First-principles data

crystal, symmetry, method, result, lab value
GaInCuAgTe4, I-4, DFT-HSE06, theoretical least direct gap 1.11 eV, -
MnCa2Ge2O7, P-421m, DFT-HSE06, theoretical least direct gap 3.38 eV; density 3.82 g/cm³; energy above competing phases 62 meV/atom, -
Ga4HgSb4Te, R3m, DFT-HSE06, theoretical least direct gap 0.46 eV; theoretical band gap with spin-orbit coupling 0.19 eV, -
YGG (yttrium gallium garnet), -, DFT-PBEsol, theoretical least direct gap 3.53 eV, "band gap 6.6 eV (garnet, 298 K)"
MgLu2S4, Fd-3m, DFT-HSE06, theoretical least direct gap 2.86 eV, -
K2WO4 (potassium tungstate), C2/m, DFT-HSE06, theoretical least direct gap 6.50 eV, -
VCrLaCaO6, Pc, DFT-HSE06, theoretical least direct gap 2.81 eV, -
Y3O4Cl, Cmcm, DFT-r2SCAN, theoretical least direct gap 4.85 eV, -
Mo2Te3Se, P3m1, HSE06+D3, theoretical least direct gap 1.40 eV; theoretical band gap with spin-orbit coupling 0.76 eV; density 8.29 g/cm³; energy above competing phases 19 meV/atom, -
Ba2V2O7 (barium pyrovanadate), P-1, DFT-r2SCAN, theoretical least direct gap 3.94 eV, "band gap 3.09 eV (powder, UV-visible absorption edge)"
NbCsN2, Fd-3m, DFT-HSE06, theoretical least direct gap 2.61 eV; theoretical band gap with spin-orbit coupling 2.59 eV, -
ZnCu2SiSe2S2, C2, DFT-HSE06, theoretical least direct gap 2.47 eV; theoretical band gap with spin-orbit coupling 2.43 eV, -